First-principles data

Crystal	Space group	Case	Functional	Result	observed
Ba3ZrNb2O9	P-3m1	-	PBE	formation energy -2.98 eV/atom	-
hexagonal O$_{3}$W	P6/mmm, hexagonal	uniaxial strain ∥ [0001]: -0.8%	PBEsol	volume 15.0 Å3/atom	unstrained O3W (P6/mmm): volume 14.99 Å³/atom (diffraction)